Calculations on Sc7CrB16 (P6/mmm) with DFT-r2SCAN (remark: the magnetic order is undecided) yield a net spin moment of 0.05 μ_B/atom. Calculations on the (210) surface of RhZn (Pm-3m) with DFT-r2SCAN yield a work function Φ of 4.52 eV. With r2SCAN+rVV10, we obtain for the (130) surface plane of Zn3V2O8 (Cmce) (remark: about 0.3 eV less on a face of like energy) an electron affinity at the semilocal level of 5.24 eV and an ionization potential (semilocal DFT) of 8.29 eV. With DFT-HSE06, we obtain for alumotantite (AlTaO4) a calculated direct gap Eg^dir of 5.07 eV, a calculated density of 7.55 g cm⁻³ and an E_compound − E_competing phases of 13 meV/atom. In the lab, it shows a density of 7.47 g/cm³ (alumotantite). With r2SCAN+rVV10, we obtain for AgZn3GaS5 (P1) a K0 of 77 GPa. With DFT-r2SCAN, we obtain for the (201) surface plane of ThCo2Ni3 (Cmmm) a work function Φ of 3.99 eV. Calculations on BiAsTeSe2 (R3m) with DFT-HSE06 (remark: without spin-orbit coupling) yield a calculated band gap Eg of 0.51 eV. Calculations on KTlO (C2/m) with optB86b-vdW yield a mean atomic volume of 23.2 Å3/atom. Experimentally, it has a volume of 23.41 Å³/atom (diffraction). With G0W0 with spin-orbit coupling, we obtain for AlSiTe (R-3m) a calculated band gap Eg of 1.74 eV. Calculations on Na2BaGeO4 (I-42m) with DFT-HSE06 yield a calculated direct gap Eg^dir of 5.35 eV, a calculated fundamental gap including spin–orbit effects of 5.29 eV, a calculated density of 4.47 g cm⁻³ and an E_compound − E_competing phases of 12 meV/atom. Calculations on AlSiCN (Pmn21) with DFT-HSE06 yield a formation energy from the elements of -0.84 eV per atom. With the study of doping limits (r2SCAN, against HSE06's band edges), we obtain for Ca3Ir(CN)3 (P63/m) an n-type doping limit below the CBM of 0.176 eV and a p-type doping limit relative to the valence band maximum of 1.06 eV. Calculations on Sm2GaTe (Cmcm) with DFT-r2SCAN (remark: 4f moments left out; the magnetic order is undecided) yield a highest magnetic moment on any atom of 0.09 μB, a volume magnetization μ0M of 0.04 T, an unsigned degree of spin polarisation at EF of 8 % and an energy gain of the FM state over the most stable alternative spin configuration of 1 meV per magnetic atom. With RPBE, we obtain for the (001) surface plane of CuGa (Pnma) a work function Φ of 3.98 eV. With DFT-r2SCAN, we obtain for TiNb2C2 (R-3m) a shear modulus μ of 141 GPa and a Young's modulus of elasticity of 352 GPa. With r2SCAN+rVV10, we obtain for HgCdSe2 (P-4m2) a net spin moment of 0.00 μ_B/atom. Calculations on Cs2NiO2 (I4/mmm) with r2SCAN+U yield a calculated density of 4.50 g cm⁻³ and an E_compound − E_competing phases of -33 meV/atom. With DFT-r2SCAN, we obtain for the (211) surface of Ho2Au2In (P4/mbm) a work function Φ of 3.61 eV. With G0W0 with spin-orbit coupling, we obtain for Zr15GeO32 (P1) a calculated band gap Eg of 5.64 eV. With DFT-r2SCAN, we obtain for PuMnGe (P63/mmc) a highest magnetic moment on any atom of 4.96 μB, a volume magnetization μ0M of 0.27 T, an unsigned degree of spin polarisation at EF of 65 % and an energy gain of the FM state over the most stable alternative spin configuration of -386 meV per magnetic atom. Calculations on Tl2CdGeTe4 (I-42m) with HSE06+D3 yield a net spin moment of 0.00 μ_B/atom. Calculations on the (010) surface plane of NpNbO4 (C2/c) with HSE06, as a correction to r2SCAN yield a HSE06 electron affinity of 3.05 eV and an ionisation potential at the HSE06 level of 4.79 eV. Calculations on LiCe3S6 (Cmc21) with r2SCAN+rVV10 yield a calculated density of 4.38 g cm⁻³, an E_compound − E_competing phases of 40 meV/atom and an E_coh of 5.36 eV per atom. With r2SCAN+rVV10, we obtain for CaTb2Zn3 (P4/mmm) an elongation ratio of the Wulff shape of 1, a Wulff shape flatness of 1.034, a fractional area of the dominant set of symmetry-equivalent faces on the Wulff polyhedron of 28 %, an average surface energy of the equilibrium crystal shape of 1.21 J/m2, an energy of formation of a 5 nm nanocrystal of -0.128 eV per atom and a sphericity Ψ of the equilibrium particle shape of 0.96. With rev-vdW-DF2, we obtain for Nb2PdTe6 (C2/m) a formation energy from the elements of -0.40 eV per atom. Calculations on SrIn (Fdd2) with r2SCAN+rVV10 yield an elongation ratio of the Wulff shape of 1.15, a Wulff shape flatness of 1.18, a fractional area of the dominant set of symmetry-equivalent faces on the Wulff polyhedron of 41 %, an average surface energy of the equilibrium crystal shape of 0.655 J/m2, an energy of formation of a 5 nm nanocrystal of -0.380 eV per atom and a sphericity Ψ of the equilibrium particle shape of 0.90. Calculations on Fe2Co3Si (Cmmm) with DFT-r2SCAN yield an elongation ratio of the Wulff shape of 1.02, a Wulff shape flatness of 1.04, an average surface energy of the equilibrium crystal shape of 2.40 J/m2, an energy of formation of a 5 nm nanocrystal of -0.091 eV per atom and a sphericity Ψ of the equilibrium particle shape of 0.93. Calculations on NaAlSe2 (I4/mcm) with r2SCAN+rVV10 yield a mean atomic volume of 22.6 Å3/atom. Experimentally, NaAlSe2 (C2/c) has a volume of 24.88 Å³/atom (diffraction). Calculations on BaMg2O3 (Cmc21) with DFT-HSE06 yield a calculated band gap Eg of 5.07 eV. Calculations on Sr2PH (P21/c) with r2SCAN+rVV10 yield a formation energy from the elements of -1.08 eV per atom. Calculations on the (10-11) surface plane of Bi4GeTe7 (P-3m1) with r2SCAN+D4 yield an E_surf of 0.44 J/m2. Calculations on the (01-2) surface plane of Fe7Al12 (P-1) with DFT-r2SCAN yield an E_surf of 1.74 J/m2.